DFT results

[optB86b-vdW] ScMn6Sn6 (P6/mmm), spins alternating (10-11) planes: magnetic moment = 0.00 μB/atom
[GGA-PBE] monoclinic PtTi₃Si₄ (Pm), +1% uniaxial strain along [010]: maximum distance from Si to its first-shell neighbors = 2.817 angstrom, mean lateral strain ε_lat = -0.392 %
[r²SCAN] tetragonal ZnPbSTe (P4/mmm), at 1.5 GPa: unit-cell parameter a = 4.031 angstrom, unit-cell edge length c = 6.158 angstrom, theoretical density = 7.172 g/cc, mean nearest-neighbour (NN) spacing = 2.851 angstrom, minimum first-shell distance around Te = 2.851 angstrom, maximum distance from Te to its first-shell neighbors = 3.079 angstrom
[MACE-MPA-0 (machine-learned potential)] hexagonal Ga₉Co₂K (P6/mmm): elastic tensor component C44 = 34.29 GPa, Poisson's ratio (Voigt–Reuss–Hill average) = 0.283, speed of sound (longitudinal, polycrystalline) = 4.028 km s⁻¹, transverse wave speed c_T in a polycrystalline solid = 2.217 km s⁻¹, Debye temperature from elastic constants = 280.5 K
[WC] trigonal ordered In₀.₅Ga₀.₅N (P3m1), at 2 GPa: calculated VBM–CBM gap = 0.22 eV [observed: In0.5Ga0.5N (alloy, wurtzite, P63mc): band gap 1.75 eV (film, 295 K, optical absorption)]
[HSE06@PBE] 2H-SnS2 (P-3m1), +3% biaxial strain in the (0001) plane: calculated VBM–CBM gap = 1.69 eV [observed: unstrained SnS2 (2H polytype, hexagonal layered, P-3m1): band gap 2.25 eV (single crystal, 300 K, FTIR optical absorption)]
[GGA-PBEsol] HfRuTi2O8 (P2), on the lattice of HfZrTi2O8: maximum spin magnetic moment on a single atom = 1.373 μB
[HSE06@PBE] orthorhombic SnSr₂S₄ (Ama2), +1.2% biaxial strain in the (010) plane: calculated lowest direct band-gap energy E_dir = 3.476 eV
[SevenNet-l3i5+D3(BJ) (machine-learned potential)] orthorhombic ordered In₀.₅Al₀.₅N (Pmn2₁): volume per atom = 12.8 Å³/atom
[MACE-MPA-0 (machine-learned potential)] Mg2SbBr (R-3m): volume per atom = 26.6 Å³/atom
[GGA-PBE] monoclinic TaSbO₅ (Pm), at 12 GPa: calculated lowest direct band-gap energy E_dir = 2.850 eV
[DFT-LDA] monoclinic CdPbS₂ (Cm): volume per atom = 22.2 Å³/atom
[GGA-PBEsol] cubic Pb₃Sr (Pm3̄m): N(E) within ~0.2 eV of E_F = 0.338 states/eV per atom
[revPBE] TiSi (Cmmm): N(E) within ~0.2 eV of E_F = 0.564 states/eV per atom, Fermi-surface average of v_F = 4.704 10⁵ m/s
[GGA-PBE] orthorhombic Ni₆Pt₃Fe₂Mn (Pmm2) (remark: doubtful: it includes the strain energy of another functional's geometry): E_f = -0.18 eV/atom
[DFT-LDA] Mg2NCl (R-3m), +4.5% shear strain between [11-20] and [1-100]: calculated VBM–CBM gap = 2.25 eV
[GGA-PBE] cubic Cr₄GaCuS₈ (F4̄3m), -2% uniaxial strain along [111]: magnetic moment = 0.85 μB/atom
[revPBE] Ti (Fm-3m): volume per atom = 17.7 Å³/atom [observed: Ti (P63/mmc): volume 17.64 Å³/atom (diffraction)]
[MACE-MPA-0 (machine-learned potential)] rhombohedral ordered In₀.₅Al₁.₅O₃ (R3), +1.2% biaxial strain in the (0001) plane: volume per atom = 9.9 Å³/atom
[PET-OMat-S (machine-learned potential)] tetragonal CoScLiH₅ (P4/nmm), -3% biaxial strain in the (001) plane: min. optical phonon freq. at Γ (imag. as negative) = 159.8 cm⁻¹
[PW91] tetragonal Na₃Cl₂Br (I4/mmm), +1% biaxial strain in the (110) plane: min. optical phonon freq. at Γ (imag. as negative) = 62.56 cm⁻¹
[GGA-PBE] WC-type NbN, -3.6% biaxial strain in the (10-10) plane, other dimensions held (remark: without LO-TO splitting): highest optical phonon frequency at Γ = 623 cm⁻¹
[rev-vdW-DF2] W2Mo2SeTe7 (Pm): unit-cell parameter a = 6.070 angstrom, b = 3.508 angstrom, unit-cell edge length c = 14.00 angstrom, theoretical density = 8.532 g/cc, mean nearest-neighbour (NN) spacing = 2.686 angstrom, cell angle beta (conventional cell) = 90.07 degrees
[PET-MAD-S 1.6 (machine-learned potential)] cubic InAgRbCsI₆ (F4̄3m): E_f = -1.17 eV/atom